Cs3Ag2Cl5 in P-4m2, #115 by r2SCAN+rVV10 → volume 30.7 Å³/atom
NaHg4F5 in Pmn21, #31 by DFT (r2SCAN) → volume 17.2 Å³/atom
Cs2ZnRu(CN)6 in Fm-3m by hybrid DFT (HSE06) → calculated least direct gap 6.10 eV
HfSeS in P3m1, #156 by r2SCAN+D4 → volume 24.2 Å³/atom
Li3Hg in I4132, #214 by DFT (r2SCAN) → volume 18.8 Å³/atom [experimental value: Li3Hg (Fm-3m): volume 17.65 Å³/atom (diffraction)]
LiCuO2 in Fd-3m, #227 by DFT (r2SCAN) → largest atomic moment 1.01 μB, magnetisation 0.68 T, lead of parallel spins over the best other order 19 meV per magnetic atom
Sm3BiN in Pm-3m by the free ion's multiplets → free f ion's effective moment at 300 K 1.6 μB
Co3Ni in Pnma, double counting: fixed, kelvin: 600 by PBEsol+DMFT at 600 K with a fixed double counting, paramagnetic → paramagnet's gap by DMFT 0.0 eV, mass enhancement by DMFT 2.2, electronic heat capacity coefficient γ by DMFT, per formula unit 60.5 mJ/(mol K²), paramagnet's largest lasting local moment along one axis by DMFT 0.8 μB, largest instantaneous local moment along one axis by DMFT 1.63 μB
LiInCr4O8 in F-43m, #216 by r2SCAN+U → formation energy -2.31 eV/atom
La3Pt3PbBi3 in R3c, #161 by DFT (r2SCAN) → magnetic moment 0.00 μB/atom
Eu3Be4Si2As2 in P-3m1, #164 by r2SCAN+rVV10 → bulk modulus 70 GPa
KMnWF6 in R3 by r2SCAN with spin-orbit coupling in second variation → orbital moment of the most magnetic atom in r2SCAN 0.007 μB
MnFeCoRh in F-43m, #216 by DFT (r2SCAN) → largest atomic moment 3.56 μB, magnetisation 2.07 T, size of the spin polarisation at Fermi level 56 %, lead of parallel spins over the best other order 131 meV per magnetic atom
AgF4 in Fdd2, #43 by r2SCAN+rVV10 → volume 12.9 Å³/atom
SrCoF6 in R-3 by r2SCAN+U → density 3.94 g/cm³, energy above competing phases 38 meV/atom
Li2MoO3 in P-1 by r2SCAN+U+rVV10 → largest atomic moment 1.01 μB, magnetisation 0.00 T, lead of parallel spins over the best other order -108 meV per magnetic atom